Calculated properties

hexagonal Hg1 Mg5 O6 [P-6m2] by SevenNet-0 (machine-learned potential) => shear modulus (VRH average) 35.39 GPa, Young's modulus (Voigt–Reuss–Hill average) 96.37 GPa, elastic constant C11 159.0 GPa, elastic constant C12 122.7 GPa, elastic constant C13 79.46 GPa, elastic constant C33 166.1 GPa
rhombohedral Ba2 Cu1 F1 O2 [R-3m] by DFT (PBEsol) => shear modulus (VRH average) 13.43 GPa, Young's modulus (Voigt–Reuss–Hill average) 36.98 GPa, elastic constant C11 81.61 GPa, elastic constant C12 53.88 GPa, elastic constant C13 38.51 GPa
tetragonal Na2 O4 Rb1 Sb1 [I-42m] by MACE-MPA-0+D3(BJ) (machine-learned potential) => shear modulus (VRH average) 19.47 GPa, Young's modulus (Voigt–Reuss–Hill average) 50.88 GPa, elastic constant C11 90.45 GPa, elastic constant C12 30.58 GPa, elastic constant C13 31.05 GPa, elastic constant C33 47.81 GPa
tetragonal Sn1 Ti1 Zr1 [P4/nmm] by PET-MAD-S 1.6 (machine-learned potential) => shear modulus (VRH average) 55.57 GPa, Young's modulus (Voigt–Reuss–Hill average) 141.4 GPa, elastic constant C11 140.2 GPa, elastic constant C12 86.65 GPa, elastic constant C13 72.20 GPa, elastic constant C33 196.1 GPa
hexagonal C1 In1 O1 Y1 [P63mc] by MACE-MPA-0+D3(BJ) (machine-learned potential) => shear modulus (VRH average) 52.68 GPa, Young's modulus (Voigt–Reuss–Hill average) 137.2 GPa, elastic constant C11 219.5 GPa, elastic constant C12 95.17 GPa, elastic constant C13 65.29 GPa, elastic constant C33 166.8 GPa
monoclinic ordered SrZr0.5Ti0.5O3 [C2/m] by SevenNet-0 (machine-learned potential) => shear modulus (VRH average) 70.26 GPa, Young's modulus (Voigt–Reuss–Hill average) 183.5 GPa, ν (Hill average) 0.306, longitudinal sound velocity v_l (polycrystalline) 7.002 km/s, transverse wave speed c_T in a polycrystalline solid 3.705 km/s, elastic Debye temperature θ_D 520.2 K
tetragonal Ru2 Si1 Ta1 [P4/mmm] by PET-MAD-S 1.6 (machine-learned potential) => shear modulus (VRH average) 91.63 GPa, Young's modulus (Voigt–Reuss–Hill average) 241.4 GPa, elastic constant C11 354.4 GPa, elastic constant C12 122.7 GPa, elastic constant C13 162.4 GPa, elastic constant C33 384.2 GPa
tetragonal aluminium monoxycarbide [P-4m2] by MACE-MPA-0 (machine-learned potential) => shear modulus (VRH average) 92.75 GPa, Young's modulus (Voigt–Reuss–Hill average) 236.2 GPa, elastic constant C11 346.1 GPa, elastic constant C12 89.38 GPa, elastic constant C13 122.3 GPa, elastic constant C33 223.3 GPa
monoclinic Ca2 Mg1 Se3 [Cc] by MACE-MPA-0 (machine-learned potential) => shear modulus (VRH average) 6.89 GPa, Young's modulus (Voigt–Reuss–Hill average) 19.39 GPa, max. Γ phonon freq. (computed cell) 243.2 cm-1, mixing energy relative to MgSe and CaSe in the F-43m structure 18.05 meV per atom, ν (Hill average) 0.407, longitudinal sound velocity v_l (polycrystalline) 3.892 km/s
trigonal As6 Ga5 In1 [P31m] by GFN1-xTB (tight binding) => shear modulus (VRH average) 27.48 GPa, Young's modulus (Voigt–Reuss–Hill average) 71.40 GPa, elastic constant C11 99.26 GPa, elastic constant C12 43.33 GPa, elastic constant C13 31.62 GPa, elastic constant C33 121.8 GPa
tetragonal yttrium vanadate [I41/amd] by r2SCAN meta-GGA => shear modulus (VRH average) 53.35 GPa, Young's modulus (Voigt–Reuss–Hill average) 142.1 GPa, elastic constant C11 254.4 GPa, elastic constant C12 50.43 GPa, elastic constant C13 88.58 GPa, elastic constant C33 318.8 GPa; vs experiment: Young's modulus 133 GPa, C11 244.5 GPa (zircon, 300 K, ultrasonic), C12 48.9 GPa, C13 81.2 GPa, C33 313.7 GPa (zircon, 300 K, ultrasonic)
rhombohedral ordered Cd0.2Zn0.8O [R3m] by DFT (PBEsol) => shear modulus (VRH average) 32.05 GPa, Young's modulus (Voigt–Reuss–Hill average) 88.98 GPa, elastic constant C11 176.7 GPa, elastic constant C12 111.1 GPa, elastic constant C13 99.98 GPa, elastic constant C33 223.9 GPa
trigonal Al1 Ge1 Sb1 Se1 [P3m1] by SevenNet-0+D3(BJ) (machine-learned potential) => shear modulus (VRH average) 13.55 GPa, Young's modulus (Voigt–Reuss–Hill average) 36.90 GPa, elastic constant C11 63.90 GPa, elastic constant C12 31.80 GPa, elastic constant C13 32.62 GPa, elastic constant C33 81.09 GPa
rhombohedral Mn3 Te4 Zn1 [R3m] by DFT (PBEsol) (remark: not the ground state) => shear modulus (VRH average) 12.08 GPa, Young's modulus (Voigt–Reuss–Hill average) 32.28 GPa, elastic constant C11 47.70 GPa, elastic constant C12 21.12 GPa, elastic constant C13 24.04 GPa, elastic constant C33 65.20 GPa
triclinic Cl1 F1 Pt1 Te1 [P-1] by rVV10 => shear modulus (VRH average) 14.48 GPa, Young's modulus (Voigt–Reuss–Hill average) 37.59 GPa, max. Γ phonon freq. (computed cell) 348.7 cm-1, ν (Hill average) 0.297
tetragonal Hg1 K1 Li1 S2 [I-4m2] by PET-MAD-S 1.6 (machine-learned potential) => shear modulus (VRH average) 9.49 GPa, Young's modulus (Voigt–Reuss–Hill average) 25.46 GPa, elastic constant C11 63.88 GPa, elastic constant C12 6.85 GPa, elastic constant C13 13.18 GPa, elastic constant C33 47.53 GPa
orthorhombic ordered W0.5Mo0.5Ru2Rh [Amm2] by PET-OMAD-S (machine-learned potential) => shear modulus (VRH average) 152.8 GPa, Young's modulus (Voigt–Reuss–Hill average) 390.9 GPa, ν (Hill average) 0.279, longitudinal sound velocity v_l (polycrystalline) 6.103 km/s, transverse wave speed c_T in a polycrystalline solid 3.377 km/s, elastic Debye temperature θ_D 467.2 K
BaCdOSe [P63mc] by SevenNet-0 (machine-learned potential) => shear modulus (VRH average) 17.52 GPa, Young's modulus (Voigt–Reuss–Hill average) 46.86 GPa, elastic constant C11 76.84 GPa, elastic constant C12 39.95 GPa, elastic constant C13 35.55 GPa, elastic constant C33 60.51 GPa
trigonal Mo1 Nb1 W4 [P3m1] by PET-OMat-S (machine-learned potential) => shear modulus (VRH average) 113.5 GPa, Young's modulus (Voigt–Reuss–Hill average) 298.4 GPa, elastic constant C11 412.7 GPa, elastic constant C12 188.1 GPa, elastic constant C13 201.7 GPa, elastic constant C33 399.4 GPa
orthorhombic ordered CdS0.5Se0.25Te0.25 [Amm2] by Stillinger-Weber (force field) => shear modulus (VRH average) 31.13 GPa, Young's modulus (Voigt–Reuss–Hill average) 78.26 GPa, ν (Hill average) 0.257, longitudinal sound velocity v_l (polycrystalline) 4.196 km/s, transverse wave speed c_T in a polycrystalline solid 2.400 km/s, elastic Debye temperature θ_D 262.5 K
rhombohedral ordered HgS0.6Se0.2Te0.2 [R3m] by DFT (PBEsol) => shear modulus (VRH average) 14.08 GPa, Young's modulus (Voigt–Reuss–Hill average) 38.79 GPa, elastic constant C11 72.57 GPa, elastic constant C12 45.89 GPa, elastic constant C13 38.24 GPa, elastic constant C33 85.36 GPa
orthorhombic B1 Ga1 P2 [Pmc21] by PET-OMAD-S (machine-learned potential) => shear modulus (VRH average) 75.43 GPa, Young's modulus (Voigt–Reuss–Hill average) 185.0 GPa, ν (Hill average) 0.226, estimated Vickers hardness (empirical correlation) 11.39 GPa, longitudinal sound velocity v_l (polycrystalline) 7.444 km/s, transverse wave speed c_T in a polycrystalline solid 4.428 km/s
monoclinic C4 Nb1 Ta2 W3 [Pm] by PET-MAD-S 1.6 (machine-learned potential) => shear modulus (VRH average) 139.5 GPa, Young's modulus (Voigt–Reuss–Hill average) 359.1 GPa, max. Γ phonon freq. (computed cell) 669.2 cm-1, mixing energy relative to TaNb2C2 and TaW2C2 in the R-3m structure -3.178 meV per atom, ν (Hill average) 0.287, longitudinal sound velocity v_l (polycrystalline) 5.688 km/s
AgInGeS4 [I-4] by PET-OMat-S (machine-learned potential) => shear modulus (VRH average) 13.69 GPa, Young's modulus (Voigt–Reuss–Hill average) 35.68 GPa, elastic constant C11 42.87 GPa, elastic constant C12 18.78 GPa, elastic constant C13 27.25 GPa, elastic constant C33 41.82 GPa
cubic In1 Li1 Pt1 Ti1 [F-43m] by PET-OMat-S (machine-learned potential) => shear modulus (VRH average) 55.46 GPa, Young's modulus (Voigt–Reuss–Hill average) 144.3 GPa, elastic constant C11 161.8 GPa, elastic constant C12 100.2 GPa, elastic constant C44 82.16 GPa, ν (Hill average) 0.301
monoclinic Al1 In2 N4 Y1 [Pm] by SevenNet-l3i5 (machine-learned potential) => shear modulus (VRH average) 49.01 GPa, Young's modulus (Voigt–Reuss–Hill average) 131.1 GPa, ν (Hill average) 0.338, longitudinal sound velocity v_l (polycrystalline) 6.003 km/s, transverse wave speed c_T in a polycrystalline solid 2.971 km/s, elastic Debye temperature θ_D 402.5 K
hexagonal baria [P63/mmc] by PET-OMAD-S (machine-learned potential) => shear modulus (VRH average) 16.07 GPa, Young's modulus (Voigt–Reuss–Hill average) 44.21 GPa, elastic constant C11 76.47 GPa, elastic constant C12 63.58 GPa, elastic constant C13 35.57 GPa, elastic constant C33 110.4 GPa; vs experiment: BaO (rock salt, Fm-3m): shear modulus 36.79 GPa (296 K, adiabatic, Hill average of single-crystal constants, ultrasonic pulse)
Mg6SeSTe4 [C2/m] by PET-OMAD-S (machine-learned potential) => shear modulus (VRH average) 32.47 GPa, Young's modulus (Voigt–Reuss–Hill average) 80.98 GPa, ν (Hill average) 0.247, longitudinal sound velocity v_l (polycrystalline) 4.607 km/s, transverse wave speed c_T in a polycrystalline solid 2.670 km/s, elastic Debye temperature θ_D 308.8 K
tetragonal P1 Sc1 Zr1 [P4/nmm] by MACE-MPA-0 (machine-learned potential) => shear modulus (VRH average) 56.46 GPa, Young's modulus (Voigt–Reuss–Hill average) 144.5 GPa, elastic constant C11 149.8 GPa, elastic constant C12 96.24 GPa, elastic constant C13 66.29 GPa, elastic constant C33 232.8 GPa
trigonal Co1 Cu1 Sn2 [P-3m1] by PET-OMat-S (machine-learned potential) => shear modulus (VRH average) 35.19 GPa, Young's modulus (Voigt–Reuss–Hill average) 94.06 GPa, elastic constant C11 135.0 GPa, elastic constant C12 89.18 GPa, elastic constant C13 64.55 GPa, elastic constant C33 155.7 GPa
tetragonal ordered MgSn0.5Si0.5As2 [I-4] by PET-OMAD-S (machine-learned potential) => shear modulus (VRH average) 22.38 GPa, Young's modulus (Voigt–Reuss–Hill average) 59.04 GPa, elastic constant C11 76.33 GPa, elastic constant C12 44.22 GPa, elastic constant C13 45.05 GPa, elastic constant C33 68.80 GPa
vacancy-ordered double perovskite Cs2TeBr6 [Fm-3m] by DFT (PBEsol) => shear modulus (VRH average) 6.48 GPa, Young's modulus (Voigt–Reuss–Hill average) 16.40 GPa, elastic constant C11 18.14 GPa, elastic constant C12 8.37 GPa, elastic constant C44 7.83 GPa